Crystal & Symmetry & System & Theory & Remark & Result & measured \\
\hline
Zr2Ti2PbGa & I4mm & - & DFT (PBEsol) & - & lowest optical phonon at the zone centre (negative if imaginary) 81.79 cm⁻¹ & - \\
Cd$_2$ZnTe$_3$ & Cmc2$_1$, #36 & - & LAK & - & theoretical band gap 1.56 eV & - \\
Zr3HfN2 & Amm2 & - & TPSS & doubtful: it includes the strain energy of another functional's geometry & energy of formation -1.33 eV per atom & - \\
ordered In$_{0.25}$Al$_{0.75}$P & Cm, #8 & - & PBE0+SOC & - & theoretical smallest direct gap 3.106 eV & - \\
Zn$_2$CaSi$_2$ & I4/mmm, #139 & - & PET-MAD-S 1.6 (machine-learned potential) & - & lowest optical phonon at the zone centre (negative if imaginary) -34.59 cm⁻¹ & - \\
Co$_2$LiSi & Fm$\bar{3}$m, #225 & - & hybrid DFT (HSE06) & without LO-TO splitting & top optical phonon 565 cm⁻¹ & - \\
InAl3P2Sb2 & P-4m2 & on the lattice of InGa3P2Sb2 & PET-OMat-S (machine-learned potential) & - & lowest optical phonon at the zone centre (negative if imaginary) 57.03 cm⁻¹ & - \\
Cd2SSe & P-4m2 & +4.5% biaxial strain in the (110) plane & Stillinger-Weber (force field) & - & volume 27.6 Å³ per atom & - \\
GaInSSe & P6$_3$mc, #186 & - & HSE06+D3 & - & lattice constant a 3.790 Å; lattice constant c 16.65 Å; density 4.737 g/cm³; mean distance to the nearest neighbour 2.491 Å; shortest distance from Se to its first shell of neighbours 2.587 Å; longest distance from Se to its first shell of neighbours 2.587 Å & - \\
AlGaCaSe$_2$S$_2$ & P2$_1$, #4 & (010) in-plane biaxial strain of +0.8% & DFT-LDA & - & volume 23.7 Å³ per atom & - \\
SrRh2B2N & I4/mmm & at 5 GPa & optPBE-vdW & - & volume 12.5 Å³ per atom & - \\
TlAuScLi & F$\bar{4}$3m, #216 & - & DFT (PBEsol) & - & lowest optical phonon at the zone centre (negative if imaginary) 115.3 cm⁻¹ & - \\
Ag$_3$Cu$_2$ & C2/m, #12 & - & SOGGA & - & energy of formation 0.10 eV per atom & - \\
Cd$_3$Mg$_2$SSe$_4$ & Imm2, #44 & - & GLLB-SC & - & hole mass (harmonic mean over directions) 0.719 m_e & - \\
CuMo$_3$ & P2/m, #10 & - & HSE12s & - & lowest optical phonon at the zone centre (negative if imaginary) 86.89 cm⁻¹ & - \\
Cu$_2$BaO$_2$ & I4$_1$/amd, #141 & - & mBEEF & - & volume 17.0 Å³ per atom & volume 16.48 Å³/atom (diffraction) \\